Simulation summary

SiC [Pbca, no. 61] / QSGW with the vertex / Eg (QSGW with vertex corrections): 4.10 eV / minimum direct band gap from QSGW with vertex corrections: 4.47 eV; vs experimental value: SiC (21R): band gap 2.85 eV (4 K, indirect, exciton energy gap (exciton binding energy not added)); SiC (3C, F-43m): smallest direct gap 6.0 eV (298 K)
BaGa2Te4 [I422] / QSGW with the vertex / Eg (QSGW with vertex corrections): 1.84 eV / minimum direct band gap from QSGW with vertex corrections: 2.25 eV
Ba₂As₂O₇ [C2/c, no. 15] / QSGW with the vertex / Eg (QSGW with vertex corrections): 7.87 eV / minimum direct band gap from QSGW with vertex corrections: 8.03 eV
Ca2ZrO4 [Pbam] / QSGW with the vertex / Eg (QSGW with vertex corrections): 7.22 eV / minimum direct band gap from QSGW with vertex corrections: 7.22 eV
Ca3CdO4 [Pm-3m] / QSGW with the vertex / Eg (QSGW with vertex corrections): 3.97 eV / minimum direct band gap from QSGW with vertex corrections: 5.01 eV
K₂TiN₂ [Ibam, no. 72] / QSGW with the vertex / Eg (QSGW with vertex corrections): 3.59 eV / minimum direct band gap from QSGW with vertex corrections: 3.59 eV
LiAg₂SbS₄ [I-4, no. 82] / QSGW with the vertex / Eg (QSGW with vertex corrections): 2.26 eV / minimum direct band gap from QSGW with vertex corrections: 2.26 eV
ZnAl₂O₄ spinel [Fd-3m, no. 227] / QSGW with the vertex / Eg (QSGW with vertex corrections): 8.07 eV / minimum direct band gap from QSGW with vertex corrections: 8.07 eV
Na₂BeO₂ [Ibam, no. 72] / QSGW with the vertex / Eg (QSGW with vertex corrections): 8.29 eV / minimum direct band gap from QSGW with vertex corrections: 8.52 eV
perovskite KTaO₃ / QSGW with the vertex / Eg (QSGW with vertex corrections): 4.56 eV / minimum direct band gap from QSGW with vertex corrections: 5.28 eV; vs experimental value: band gap 3.6 eV (n-type), smallest direct gap 4.35 eV (single crystal, spectroscopic ellipsometry)
normal spinel Mg2SnO4 [Fd-3m] / QSGW with the vertex / Eg (QSGW with vertex corrections): 5.68 eV / minimum direct band gap from QSGW with vertex corrections: 5.68 eV
Li2BaGeS4 [I-42m] / QSGW with the vertex / Eg (QSGW with vertex corrections): 4.26 eV / minimum direct band gap from QSGW with vertex corrections: 4.26 eV; vs experimental value: band gap 3.66 eV (powder), band gap 3.66 eV (tetragonal)